- Mn (Pm-3n, No. 223): DFT-HSE06 volume 10.3 Å³/atom; vs observed: Mn (I-43m): volume 12.21 Å³/atom (298 K, diffraction)